RbAuSe (space group Pmma) was studied in r2SCAN+rVV10, where its formation energy from the elements equals -0.81 eV atom⁻¹.
Within r2SCAN, TaV2B4S (space group P-6m2) is found to have a K0 of 258 GPa.
Zr6FeSb2 (space group P-62m) was studied in r2SCAN, where its density equals 7.26 g/cm3, its energy relative to competing phases equals -4 meV atom⁻¹, its cohesive energy of the solid equals 5.42 eV atom⁻¹ and its DOS at the Fermi level equals 0.64 per eV per atom.
Ni4AlSi (space group Pmn21) was studied in r2SCAN, where its formation energy from the elements equals -0.52 eV atom⁻¹.
Within r2SCAN, KBaScH6 (space group P-6m2) (no spin) is found to have a theoretical energy band gap of 2.92 eV.
Rh2UO6 (space group P-31m) was studied in r2SCAN+U, where its magnetic moment per atom equals 0.00 μB/atom.
C11b U2Mo was studied in PBE, where its density equals 16.64 g/cm3, its energy relative to competing phases equals 80 meV atom⁻¹, its cohesive energy of the solid equals 6.21 eV atom⁻¹ and its DOS at the Fermi level equals 2.47 per eV per atom.
Within r2SCAN, Ta3As2Te2 (space group R3m) is found to have a magnetic moment per atom of 0.00 μB/atom.
Within PBE, PdPt4Ga3 (space group Pbam) is found to have a rigidity modulus of 37 GPa and an E-modulus of 105 GPa.
La2MgCrO6 (space group P21/c) was studied in PBE, where its formation energy from the elements equals -2.87 eV atom⁻¹.
Within r2SCAN+U, Sr3Fe2O5Cl2 (space group I4/mmm) is found to have a density of 4.67 g/cm3 and an energy relative to competing phases of -18 meV atom⁻¹.
Within HSE06, LuCu5S4 (space group P21/m) is found to have a theoretical minimum direct band gap of 1.09 eV.
Within r2SCAN, Rb2LiAgCl4 (space group I-42d) is found to have a density of 3.31 g/cm3, an energy relative to competing phases of 30 meV atom⁻¹ and a cohesive energy of the solid of 3.17 eV atom⁻¹.
Within PBE+U, MnUO4 (space group Cmmm) is found to have a magnetic moment per atom of 0.83 μB/atom.
ferric oxide (space group Pnma) was studied in r2SCAN+U+rVV10, where its theoretical energy band gap equals 2.24 eV. Experimentally, Fe2O3 (hematite, R-3c) has a band gap of 2.3 eV (298 K, n-type).
Ba3Ho4O9 (space group R32) was studied in HSE06, where its density equals 7.53 g/cm3 and its energy relative to competing phases equals 14 meV atom⁻¹.
Within r2SCAN+U, strontium ferrate(IV) (space group R-3m) is found to have a formation energy from the elements of -2.17 eV atom⁻¹.
Cs2PbHgF6 (space group Fm-3m) was studied in r2SCANh, where its formation energy from the elements equals -2.46 eV atom⁻¹.
Within r2SCAN, KSnS2 (space group C2/m) (remark: the magnetic order is undecided) is found to have a magnetic moment per atom of 0.07 μB/atom.
Within HSE06, Mg3Zn3Sb4 (space group P3m1) is found to have a theoretical energy band gap of 0.00 eV.
KH3F4 (space group R-3c) was studied in r2SCAN, where its formation energy from the elements equals -2.08 eV atom⁻¹. As measured, it has a formation enthalpy of -1577 kJ/mol (298.15 K, National Bureau of Standards evaluated thermochemical data).
ordered YSe1.5S0.5 (space group Pc) was studied in r2SCAN, where its rigidity modulus equals 40 GPa and its E-modulus equals 103 GPa.
Within r2SCAN+rVV10, NaCrAs (space group Pnma) is found to have a magnetic moment per atom of 1.33 μB/atom.
RbBeF3 (space group Pm-3m) was studied in r2SCAN0, where its theoretical energy band gap equals 11.26 eV.
lithium chromium titanate (space group P4122) was studied in r2SCAN+U, where its density equals 3.94 g/cm3 and its energy relative to competing phases equals -10 meV atom⁻¹.
Within r2SCAN, Fe5Al4 (space group I4/mmm) is found to have an average volume per atom of 12.7 Å^3/atom.
Within r2SCAN, Na3(HSO4)(SO4)·2H2O (space group P1) is found to have a formation energy from the elements of -1.55 eV atom⁻¹.
PrFe2B6 (space group Immm) was studied in PBE, where its K0 equals 235 GPa.
Rb2O9 (space group C2) was studied in r2SCAN, where its formation energy from the elements equals -0.34 eV atom⁻¹.
Within r2SCAN+U, monoclinic iron(III) niobate (space group P2/c) is found to have a theoretical minimum direct band gap of 2.76 eV. When it is measured, the optical gap is 2.04 eV (monoclinic, powder, diffuse reflectance).
Ba6GeN3 (space group P63/m) was studied in r2SCAN, where its formation energy from the elements equals -0.56 eV atom⁻¹.
Within PBE, LiGdO2 (space group P21/c) is found to have a formation energy from the elements of -2.84 eV atom⁻¹.